Simulation summary

ordered AlAs<sub>0.5</sub>Sb<sub>0.5</sub> (R3m, no. 160) / PET-MAD-S 1.6 (machine-learned potential) / wavenumber of the lowest-lying optical phonon at the Brillouin zone centre (negative if imaginary): 61.17 1/cm
Na<sub>4</sub>AgCl<sub>5</sub> (Immm, no. 71), uniaxial [010] strain of -1.5% / DFT (PBE) / average electron effective mass: 0.45 m_0
ordered Sc<sub>0.5</sub>In<sub>0.5</sub>N (R-3m, no. 166) / DFT (PBEsol) (remark: without LO-TO splitting) / maximum zone-center phonon frequency (no LO-TO splitting): 580 1/cm
ordered Sn<sub>0.25</sub>Ge<sub>0.25</sub>Si<sub>0.5</sub>O<sub>2</sub> (C2, no. 5) / HSE06@PBE / theoretical band gap: 5.25 eV
LiPbH<sub>3</sub> (Pm-3m, no. 221) / PET-MAD-S 1.6 (machine-learned potential) / formation energy from the elements: 0.19 eV per atom
γ-TiCu (P4/nmm, no. 129), +0.75% (001) biaxial strain / EAM (force field) / mean atomic volume: 14.9 A^3/atom [experimental value: unstrained TiCu (P4/nmm): volume = 14.22 Å³/atom (diffraction)]
Hg<sub>6</sub>SeTe<sub>5</sub> (P3m1, no. 156) / Stillinger-Weber (force field) / mean atomic volume: 32.7 A^3/atom
LuAuSn (P6<sub>3</sub>mc, no. 186) / WC / theoretical band gap: 0.00 eV